Calculated properties

| crystal | space group | case | theory | bulk modulus [GPa] | measured |
|---|---|---|---|---|---|
| intermetallic Ti5Ru3 | Im-3m | - | PET-OMat-S (machine-learned potential) | 170 | - |
| MgCdRh8Zn4Si2 | I4/mmm | - | DFT (PBEsol) | 196 | - |
| Cu2MnSnS4 (copper manganese tin sulfide) | Aem2 | - | SevenNet-l3i5 (machine-learned potential) | 64 | - |
| Rh2NiCuAl4 | Amm2 | - | r2SCAN meta-GGA | 183 | - |
| Ta2NiSi2 (tantalum nickel silicide) | P4/mbm | - | PET-OMat-S (machine-learned potential) | 197 | - |
| CO2 | Cmce | pressure: 0.5 GPa | rVV10 | 14 | CO2 (Pa-3) at ambient pressure: bulk modulus = 8 GPa (from measured speeds of sound) |
| LiNbS3 (lithium niobium sulfide) | R-3 | - | DFT (PBEsol) | 41 | - |
| intermetallic Ag2NiAu9 | C2/m | - | EAM (force field) | 160 | - |
| Ga7P3As4 | R3m | - | MACE-MPA-0 (machine-learned potential) | 73 | - |
| TiNi3Au2 | Cmmm | - | PET-OMat-S (machine-learned potential) | 170 | - |
| Sc2SbBi | R-3m | - | DFT (PBEsol) | 68 | - |
| GeSb4Se7 | P-3m1 | - | rev-vdW-DF2 | 41 | - |